Calculated properties

Crystal, Symmetry, Theory, K_0 [GPa], expt.
OsFeTiSi, F-43m, r2SCAN, 268, -
Ni₂BaAsP, I4mm, r2SCAN, 76, -
CaHf3N4, Cmmm, PBEsol, 236, -
NiAg4O, I4/mmm, r2SCAN, 113, -
Si₃₉C₄₁, I-4, r2SCAN, 230, -
Th₁₁O₁₂Te₁₀, I4/mmm, r2SCAN+rVV10, 75, -
Hf₁₁PdO₂₄, P1, r2SCAN, 224, -
Ga₃NaO₅, C2/m, r2SCAN, 151, -
Ti₂TlRbO₅, C2/m, r2SCAN, 67, -
Fe3Al, P4/mmm, r2SCAN, 151, "Fe3Al (Fm-3m): bulk modulus = 144 GPa (single crystal, single-crystal elastic constants)"
VCoNi2, Cmcm, r2SCAN, 224, -
Ga₃Na₃SiSe₈, P4/nbm, r2SCAN+rVV10, 27, -
Al₃Co₉Ti₄, I4/mmm, r2SCAN, 173, -
YTm₂SiO₅N, Cmc2₁, r2SCAN, 160, -
LiRh3Cu4In8, Pm-3m, r2SCAN, 118, -
Ga₃Se₂S, Cmcm, r2SCAN+rVV10, 33, -
Pd₃CsSe₃, Fmmm, r2SCAN, 23, -
CuAu-ordered AISe, P-4m2, r2SCAN+rVV10, 55, "AgInSe2 (chalcopyrite, I-42d): bulk modulus = 42 GPa"
In₂Pd, Im-3m, r2SCAN, 89, -
CuBiLiSbS₄, Pmn2₁, r2SCAN+D4, 43, -
PtCu3, Pm-3m, r2SCAN, 190, -
Ga₅AgS₈, P-4, r2SCAN+rVV10, 52, -
Ti3C2O2, R-3m, r2SCAN, 84, -
CoMnTi, Imma, r2SCAN, 129, -